Calculated properties

Within PBEsol+DMFT, Pd₂Si in No. 139 is found to have a largest screened d-shell local moment in the paramagnetic phase of 0.022 μB, a maximum short-time (τ = 0) d-shell moment of 0.757 μB and a mass enhancement m*/m of 1.021. Within PET-OMAD-S (machine-learned potential), rock-salt LiCl is found to have a Hill-averaged shear modulus GH of 23.37 GPa, an aggregate Young's modulus Y (VRH) of 57.05 GPa, a C11 of 62.24 GPa, a C12 of 19.95 GPa, a C44 of 24.98 GPa and a Hill-averaged Poisson ratio of 0.221. When LiCl (Fm-3m) is measured, the shear modulus is 19.23 GPa (NaCl structure, polycrystal, 298 K, Voigt-Reuss-Hill average of single-crystal constants, from single-crystal elastic constants), the Young's modulus is 47.97 GPa (NaCl structure, polycrystal, 298 K, Voigt-Reuss-Hill average of single-crystal constants, from single-crystal elastic constants), the C11 is 49.4 GPa (single crystal, 300 K), the C12 is 22.8 GPa (NaCl structure, single crystal, 298 K, adiabatic, ultrasonic), the C44 is 24.6 GPa (single crystal, 300 K) and the Poisson's ratio is 0.248 (rock salt, 295 K, Hill average of measured single-crystal constants, ultrasonic pulse). MoCu₄Al₃ in No. 123 was studied in PBEsol, where its DOS within ~0.2 eV of EF equals 0.548 states/eV per atom, its Hill-averaged shear modulus GH equals 51.73 GPa, its aggregate Young's modulus Y (VRH) equals 139.7 GPa, its C11 equals 243.2 GPa, its C12 equals 82.09 GPa and its C13 equals 145.5 GPa. Within r2SCAN, InGaAl₄P₂As₄ in No. 8 ((100) in-plane biaxial strain of +2%) is found to have a lattice parameter a of 6.907 Å, a lattice parameter b of 12.27 Å, a c-axis lattice parameter of 7.089 Å, a volumetric mass density of 3.844 g cm⁻³, a nearest-neighbor distance averaged over all atoms of 2.430 Å and a smallest first-neighbour distance of indium of 2.553 Å. Cr₃IrN in No. 221 was studied in r2SCAN, where its volumetric mass density equals 11.08 g cm⁻³, its nearest-neighbor distance averaged over all atoms equals 2.050 Å and its mean Cr–neighbor distance (2 nearest neighbors) equals 1.893 Å. Cd4ZnS4Se in R3m was studied in Stillinger-Weber (force field), where its C44 equals 37.01 GPa, its Hill-averaged Poisson ratio equals 0.240, its aggregate compressional wave velocity VP equals 4.894 km s⁻¹, its isotropic aggregate VS equals 2.862 km s⁻¹ and its Debye temperature from elastic constants equals 325.7 K. Within LDA, YInO₃ in No. 62 is found to have a theoretical band gap Eg of 2.81 eV. As measured, YInO3 (P63cm) has a band gap of 3.8 eV (powder, diffuse reflectance edge). Within r²SCAN+D3(BJ), PtPdTe₃Se in No. 8 is found to have a lattice parameter a of 6.902 Å, a lattice parameter b of 3.980 Å, a c-axis lattice parameter of 10.19 Å, a volumetric mass density of 9.055 g cm⁻³, a nearest-neighbor distance averaged over all atoms of 2.657 Å and a mean Se–neighbor distance (3 nearest neighbors) of 2.607 Å.